First-principles data

- TiHfCN (P4/mmm, #123): r2SCAN elastic stiffness constant C13 113.5 GPa, elastic stiffness constant C33 536.5 GPa, elastic stiffness constant C44 184.9 GPa, Hill-averaged Poisson ratio 0.199, isotropic aggregate V_P 7.519 km/s, polycrystalline transverse sound velocity 4.608 km/s; vs experiment: TiHfCN (alloy, Fm-3m): Poisson's ratio 0.21 (sound velocity)
- ScGaN2 (P3m1): PBEsol elastic stiffness constant C13 119.2 GPa, elastic stiffness constant C33 193.0 GPa, elastic stiffness constant C44 54.44 GPa, Hill-averaged Poisson ratio 0.335, isotropic aggregate V_P 7.110 km/s, polycrystalline transverse sound velocity 3.541 km/s
- stishovite (silicon(IV) oxide) (P4_2/mnm, #136), at 2 GPa: PBEsol elastic stiffness constant C13 191.6 GPa, elastic stiffness constant C33 726.5 GPa, elastic stiffness constant C44 243.5 GPa, Hill-averaged Poisson ratio 0.215, isotropic aggregate V_P 11.73 km/s, polycrystalline transverse sound velocity 7.068 km/s; vs experiment: SiO2 (P42/mnm) at ambient pressure: C44 258 GPa (single crystal, Brillouin scattering), Poisson's ratio 0.217 (single crystal, Hill average of measured single-crystal constants); SiO2 (stishovite (rutile structure), P42/mnm) at ambient pressure: C13 203 GPa (298 K), C33 776 GPa (298 K); SiO2 (stishovite, P42/mnm) at ambient pressure: longitudinal speed of sound 11.9 km/s, transverse speed of sound 7.12 km/s (polycrystal, 298 K, ultrasonic interferometry)
- BeZnS2 (P-4m2), -2.4% uniaxial strain along [001]: PBEsol elastic stiffness constant C13 72.87 GPa, elastic stiffness constant C33 129.0 GPa, elastic stiffness constant C44 61.87 GPa, strain energy 2.705 meV atom⁻¹, σ (uniaxial, tension positive) -1.974 GPa, Hill-averaged Poisson ratio 0.282